Ba2Te3 (space group I4_1md, no. 109), (110) face, film thickness 7.0 Å by WC -> conduction band minimum below the vacuum level 3.50 eV
Sc2O3 (space group C2/m), (100) surface, 11.3 Å film by MS2 -> conduction band minimum below the vacuum level 2.38 eV
monoclinic AlGaO3, (100) face, film thickness 5.9 Å by PBE -> conduction band minimum below the vacuum level 3.88 eV
Li2TaNbO6 (space group R-3, no. 148), (11-20) face, film thickness 7.8 Å by HSE06@PBE -> conduction band minimum below the vacuum level 3.50 eV
YLiSi (space group P-62m, no. 189), (10-10) face, film thickness 6.0 Å by PBEsol -> conduction band minimum below the vacuum level 2.77 eV
Zn3S2Se (space group Imm2, no. 44), (010) face, film thickness 17.3 Å by HSE06@PBE -> conduction band minimum below the vacuum level 3.53 eV
thenardite (disodium sulfate) (space group Fddd, no. 70), (001) face, film thickness 15.6 Å by PBE -> conduction band minimum below the vacuum level 2.23 eV
ε-InSe (space group P-6m2), sheet, 2 layers by r²SCAN -> conduction band minimum below the vacuum level 4.48 eV; vs experiment: InSe (layered, R3m): electron affinity = 4.45 eV (few layers)